Computed values

With rVV10, we obtain for Cd3 Se2 Sn1 Te2 (Pm, No. 6) a DOS within ~0.2 eV of EF of 0.274 states/eV per atom.
With DFT-LDA, we obtain for Al1 Mo1 Ru2 (Fm-3m, No. 225) (remark: without LO-TO splitting) a top zone-centre optical mode of 320 cm⁻¹.
Calculations on tungsten mononitride (P6₃mc, No. 186) with PET-OMat-S (machine-learned potential) yield a heat of formation of -0.28 eV atom⁻¹. When WN (δ, WC-type, P-6m2) is measured, the formation enthalpy is -24.5 kJ/mol (298 K).
With DFT (PBE), we obtain for hcp aluminum a crystal density of 2.695 g/cm³, a mean distance to the closest neighbouring atom of 2.842 Å, a cell length a of 2.842 Å, a c lattice constant of 4.752 Å and an average Al-site bond length (12 nearest neighbors) of 2.865 Å. Experimentally, Al (Fm-3m) has a density of 2.7 g/cm³ (cast).
Calculations on WMoN2 (Imm2) with DFT (r2SCAN) yield a DOS within ~0.4 eV of EF of 0.527 states/eV per atom and a configurational energy relative to the ordered P-6m2 structure containing 25% unlike pairs of 5.699 meV atom⁻¹.
Calculations on Nb1 O6 Sc1 Sr2 (P4/mmm, No. 123) with MACE-MPA-0+D3(BJ) (machine-learned potential) yield a volume of 13.6 Å³ per atom.
With DFT (PBEsol), we obtain for cubic calcium fluoride (ε_biax = -2% in the (001) plane) a volume of 12.9 Å³ per atom. Experiment gives unstrained CaF2 (Fm-3m) a volume of 13.59 Å³/atom (diffraction).
Calculations on HgGaS2Cl (P2/m) with revPBE yield a calculated E_gap of 0.72 eV.
With DFT (PBE), we obtain for Cu6S5Te (P3m1) a heat of formation of -0.14 eV atom⁻¹.
Calculations on a sheet of NiO8Cl2 (+1% biaxial strain in its plane) with DFT (r2SCAN) yield an electron affinity (EA) of 5.67 eV.
Calculations on Cu2InGaO4 (P2/m) with PBE+U yield a calculated E_gap of 0.80 eV.
With DFT (PBEsol), we obtain for YScInN3 (Imm2) (on the lattice of YScGaN3) a hole eff. mass (directional harmonic avg.) of 0.546 m_0.
With GFN1-xTB (tight binding), we obtain for Pb4 S1 Se1 Te2 (C2/m, No. 12) (+0.75% [100] uniaxial strain) a total energy per atom referenced to zero strain of 0.245 meV atom⁻¹ and an applied uniaxial stress (σ > 0 for tension) of 0.373 GPa.
Calculations on C1 N2 Nb3 (P-6m2, No. 187) (ε_biax = -4.5% in the (0001) plane) with PET-OMat-S (machine-learned potential) yield a volume of 10.6 Å³ per atom.
With PBE+D3(BJ), we obtain for S1 Se3 Ta1 W1 (P3m1, No. 156) (-1% [11-20] uniaxial strain) a DOS within ~0.2 eV of EF of 0.443 states/eV per atom, a total energy per atom referenced to zero strain of 1.117 meV atom⁻¹ and an applied uniaxial stress (σ > 0 for tension) of -1.808 GPa.
Calculations on Hf2 O7 Pb3 (I4/mmm, No. 139) with DFT (r2SCAN) yield a hole eff. mass (directional harmonic avg.) of 0.566 m_0.
With PET-OMat-S (machine-learned potential), we obtain for monoclinic hafnium dioxide (ε_biax = +3% in the (001) plane) a total energy per atom referenced to zero strain of 24.74 meV atom⁻¹ and a direction-averaged in-plane stress σip (positive for tension) of 10.93 GPa.
With PET-OMat-S (machine-learned potential), we obtain for Hf1 Mo1 N3 Zr1 (P-3m1, No. 164) an arithmetic mean of the Voigt and Reuss shear moduli of 92.39 GPa, a Young's modulus E in the Hill approximation of 247.5 GPa, a single-crystal elastic constant C11 of 361.2 GPa, a single-crystal elastic constant C12 of 213.4 GPa, a single-crystal elastic constant C13 of 194.2 GPa and a single-crystal elastic constant C33 of 386.8 GPa.
With DFT (PBE), we obtain for a sheet of Al1 B1 Sb2 an E_vac − E_VBM of 4.82 eV.
With DFT (r2SCAN), we obtain for Nb2 P3 Ta1 (P-3m1, No. 164) a DOS within ~0.2 eV of EF of 0.694 states/eV per atom.
With GW (G₀W₀@PBE), we obtain for ordered Hf₀.₅Zr₀.₅S₂ (P-3m1, No. 164) (at p = 1 GPa) a calculated E_gap of 1.40 eV.
With PET-OMAD-S (machine-learned potential), we obtain for trigonal tellurium (ε_biax = +1.5% in the (10-10) plane) a total energy per atom referenced to zero strain of 2.982 meV atom⁻¹ and a direction-averaged in-plane stress σip (positive for tension) of 0.807 GPa.
Calculations on hexagonal cadmium(II) sulfide with DFT (PBE) yield a hole eff. mass (directional harmonic avg.) of 0.339 m_0, an arithmetic mean of the Voigt and Reuss shear moduli of 17.27 GPa, a Young's modulus E in the Hill approximation of 46.75 GPa, a single-crystal elastic constant C11 of 77.83 GPa and a single-crystal elastic constant C12 of 44.40 GPa. In experiments on it, the hole mass is 0.8 m_e (300 K), the shear modulus is 15 GPa (hexagonal, polycrystal, 293 K), the Young's modulus is 42 GPa (hexagonal, polycrystal, 293 K), the C11 is 86.5 GPa and the C12 is 53.2 GPa.
With DFT (r2SCAN), we obtain for Rb2Mn3Ge5O14 (P1) a calculated band gap on the k-point mesh, which may exceed the true gap (0 if below 0.1 eV) of 0.50 eV.
Calculations on Al2 In1 N5 Sc2 (R3m, No. 160) (R3m ordering, 12% unlike pairs) with DFT (r2SCAN) (remark: doubtful: it includes the strain energy of another functional's geometry) yield a heat of formation of -1.35 eV atom⁻¹.
Calculations on Hf1 N1 Zr1 (Pm, No. 6) with PET-OMat-S (machine-learned potential) yield an arithmetic mean of the Voigt and Reuss shear moduli of 102.8 GPa, a Young's modulus E in the Hill approximation of 259.6 GPa, a Poisson's ratio (Hill) of 0.263, a longitudinal sound velocity vl (polycrystalline) of 5.674 km s⁻¹, a polycrystalline shear wave velocity of 3.219 km s⁻¹ and a Debye characteristic temperature from elastic data of 424.4 K.
Calculations on CaZn2P2 (P-3m1) (-1.5% biaxial strain in the (10-10) plane) with DFT (PBEsol) (remark: without LO-TO splitting) yield a top zone-centre optical mode of 310 cm⁻¹.
Calculations on niobium(IV) carbide (P-6m2, No. 187) with SCAN yield a DOS within ~0.2 eV of EF of 0.765 states/eV per atom and a ⟨vF⟩ of 3.857 10⁵ m/s.
With DFT (PBE), we obtain for TaMn4Al8 (I4/mmm) a heat of formation of -0.24 eV atom⁻¹.
Calculations on GeSiN2O (P21) (-1.2% biaxial strain in the (001) plane) with DFT (PBE) yield a calculated direct gap Eg,dir of 3.744 eV.
With DFT (PBE), we obtain for ordered In₁.₅Al₀.₅O₃ (R3, No. 146) (+1.6% equibiaxial strain in (0001), other strain components zero) a CBM effective mass of 0.18 m_0.
Calculations on Al2 O6 Sn1 Sr1 (R32, No. 155) (at the lattice parameters of BaAl₂SnO₆) with DFT (PBEsol) yield a mean distance to the closest neighbouring atom of 1.994 Å and an average Sr-site bond length (12 nearest neighbors) of 2.730 Å.